{"compound": "LiBaB9O15", "space_group": "R-3c", "method": "HSE06", "computed energy band gap [eV]": 7.40}
{"compound": "corundum (Al2O3)", "method": "revPBE+D3", "computed energy band gap [eV]": 6.17, "observed": "band gap = 8.8 eV"}
{"compound": "Tl2BiP2S7", "space_group": "C2/c", "system": "r2SCAN+rVV10 optimized structure", "method": "HLE17", "computed energy band gap [eV]": 2.51}
{"compound": "russellite Bi2WO6", "method": "r2SCAN+rVV10, corrected for spin-orbit coupling", "computed energy band gap [eV]": 2.43}
{"compound": "Li3N", "space_group": "P6/mmm", "system": "geometry optimized with r2SCAN", "method": "HLE17", "computed energy band gap [eV]": 1.72, "observed": "band gap = 2.2 eV (300 K)"}
{"compound": "LaCuOSe", "space_group": "P4/nmm", "system": "geometry optimized with r2SCAN", "method": "r2SCAN with spin-orbit coupling", "computed energy band gap [eV]": 1.79, "observed": "band gap = 2.8 eV (ZrCuSiAs type)"}
{"compound": "Gd4GaSbS9", "space_group": "Aea2", "method": "r2SCAN", "computed energy band gap [eV]": 2.48, "observed": "band gap = 2.41 eV (orthorhombic)"}
{"compound": "cubic SiB6", "method": "r2SCAN", "computed energy band gap [eV]": 0.09, "observed": "SiB6 (Pnnm): band gap = 0.5 eV (approximate)"}
{"compound": "antifluorite Mg2Ge", "space_group": "Fm-3m", "system": "on the r2SCAN structure", "method": "G0W0 from PBE", "computed energy band gap [eV]": 0.68, "observed": "band gap = 0.54 eV (polycrystal)"}
{"compound": "Cs2ZnGe3Se8", "space_group": "P2_12_12_1", "system": "r2SCAN+rVV10 optimized structure", "method": "r2SCANh", "computed energy band gap [eV]": 2.31, "observed": "band gap = 2.31 eV (orthorhombic)"}
{"compound": "gamma-CuBr", "method": "BEEF-vdW", "computed energy band gap [eV]": 0.53, "observed": "band gap = 3.05 eV (zinc blende, 298 K)"}
{"compound": "Sr3Cu2Sc2O5S2", "space_group": "I4/mmm", "method": "SCAN", "computed energy band gap [eV]": 2.22, "observed": "band gap = 3.14 eV (undoped)"}